Calculated properties

AuAs₃O₈ (space group C2/m, no. 12) | SevenNet-0 (machine-learned potential) | formation energy: -0.94 eV per atom
MgGd₃O (space group Pm3̄m, no. 221) | LDA+U+SOC (remark: not the ground state) | density of states within about 0.2 eV of the Fermi level: 0.747 states/eV per atom | largest spin moment on one atom: 6.960 μB | largest orbital moment on one atom, in size: 0.003 μB
VRuCoSi₃ (space group R3m, no. 160), ε_biax = -1% in the (0001) plane | GGA-PBEsol | lowest optical phonon at the zone centre (negative if imaginary): 158.1 cm⁻¹
Mg₂Cd₂HgTe₅ (space group R3m, no. 160), under 3 GPa | HSE | lowest optical phonon at the zone centre (negative if imaginary): 17.70 cm⁻¹
Ti₄GaIn (space group P6̄m2, no. 187) | GGA-PBEsol | bulk modulus: 122 GPa
HfZrTi₂P₂ (space group I4mm, no. 107) | PET-OMat-S (machine-learned potential) | bulk modulus: 152 GPa
ScCuGe (space group P6̄2m, no. 189) | HSE | theoretical band gap: 0.00 eV
SrCaAu2Ga2 (space group P-3m1) | MACE-MPA-0 (machine-learned potential) | lowest optical phonon at the zone centre (negative if imaginary): 48.44 cm⁻¹
Ta₄AuIn₃ (space group P4/mmm, no. 123) | GGA-PBEsol (remark: without LO-TO splitting) | highest zone-center phonon: 181 cm⁻¹
InMgBi (space group F4̄3m, no. 216), under 3 GPa | HSE | lowest optical phonon at the zone centre (negative if imaginary): 104.8 cm⁻¹
Mg₂ZnAs₂ (space group P3m1, no. 156) | GGA-PBEsol | volume: 19.8 Å³ per atom
BeGaAlTe₄ (space group I4̄, no. 82), (001) in-plane biaxial strain of +1.6%, no out-of-plane cell relaxation | HSE | theoretical smallest direct gap: 2.506 eV | energy relative to the unstrained cell: 3.850 meV/atom | mean in-plane stress, positive in tension: 1.286 GPa
FeO (space group P42/mmc) | r2SCAN+SOC (remark: not the ground state) | density of states within about 0.2 eV of the Fermi level: 0.519 states/eV per atom | largest spin moment on one atom: 2.002 μB | largest orbital moment on one atom, in size: 0.064 μB; vs experimental value: FeO (Fm-3m): ordered moment 4.03 μB (for Fe, for the composition Fe₀.₉₉O, at 8 K, by neutron diffraction, on a powder)
LiCuC2 (space group P4/mmm) | GGA-PBEsol | elastic constant C33: 574.5 GPa | elastic constant C44: 2.26 GPa | Poisson's ratio (Hill average): 0.293
Li₂ZnGeTe₄ (space group I4̄2m, no. 121) | GGA-PBEsol | formation energy: -0.45 eV per atom
K4SeTe (space group R-3m) | GGA-PBEsol | electron effective mass: 0.30 electron masses
Si₄GeSn₃ (space group Cmm2, no. 35) | HSE | formation energy: 0.14 eV per atom
EuCuSF (space group P4/nmm, no. 129) | PBEsol+U | largest spin moment on one atom: 6.735 μB
Sc₂TiZnN (space group P4/mmm, no. 123) | HISS | theoretical band gap: 0.00 eV
ScZnCoGa (space group F4̄3m, no. 216) | HSE | bulk modulus: 123 GPa
Co₂Zn₂Ge (space group P3̄m1, no. 164), uniaxial strain ε = -2.4% along [112̄0] | HISS (remark: without LO-TO splitting) | highest zone-center phonon: 317 cm⁻¹
TiGa2Al (space group I4/mmm) | r²SCAN | formation energy: -0.39 eV per atom
Ga₂Al₂PSb₂As (space group C2, no. 5) | r2SCAN-L | volume: 25.1 Å³ per atom
La4PSbBi2 (space group P2/m) | HSE | formation energy: -1.44 eV per atom
Ba₂TaNbO₇ (space group Cm, no. 8) | r²SCAN | static dielectric constant: 7.6
FeAu (space group P4/nmm) | AM05 | density of states within about 0.2 eV of the Fermi level: 0.751 states/eV per atom | mean Fermi velocity: 3.966 10⁵ m/s | spin polarisation near the Fermi level: -56.61 % | largest spin moment on one atom: 2.683 μB; vs experimental value: FeAu (P4/mmm): ordered moment 2.5 μB (film, for Fe)
Pb₄SSe₂Te (space group C2/m, no. 12) | TASK (remark: doubtful) | electron effective mass: 0.19 electron masses
Hf₃Ru₂Au (space group P4/mmm, no. 123) | GGA-PBEsol | formation energy: -0.64 eV per atom
RbFeSe₂ (space group C2/c, no. 15), ε_biax = +0.8% in the (010) plane | LDA | magnetic moment: 0.00 μB per atom
Zn2CdHgS3Se (space group Pm), +2.4% biaxial strain in the (001) plane | r²SCAN | volume: 23.8 Å³ per atom
LaCuAl₆ (space group P4/mmm, no. 123) | PET-OMAD-S (machine-learned potential) | lowest optical phonon at the zone centre (negative if imaginary): 57.06 cm⁻¹
MgCd₂WO₆ (space group R3, no. 146), under 7.5 GPa | GGA-PBEsol (remark: without LO-TO splitting) | highest zone-center phonon: 837 cm⁻¹